Calculated properties

L10 CoNi | r²SCAN | largest atomic moment 2.01 μB | magnetisation 1.42 T | size of the spin polarisation at Fermi level 57 % | lead of parallel spins over the best other order 120 meV per magnetic atom [observed: Co0.5Ni0.5 (alloy, Fm-3m): saturation moment per atom = 1.14 μB; CoNi (alloy, Fm-3m): ordered moment = 1.8 μB (for Co, neutron diffuse scattering)]
FeBi2 [#58] | r²SCAN | largest atomic moment 2.53 μB | magnetisation 0.33 T | size of the spin polarisation at Fermi level 6 % | lead of parallel spins over the best other order 10 meV per magnetic atom
Cr3RhN [Pm-3m] | r²SCAN | largest atomic moment 2.32 μB | magnetisation 0.00 T | size of the spin polarisation at Fermi level 0.0 % | lead of parallel spins over the best other order -325 meV per magnetic atom
LaCeSi2 [#26] | r²SCAN | largest atomic moment 1.11 μB | magnetisation 0.23 T | size of the spin polarisation at Fermi level 9 % | lead of parallel spins over the best other order 8 meV per magnetic atom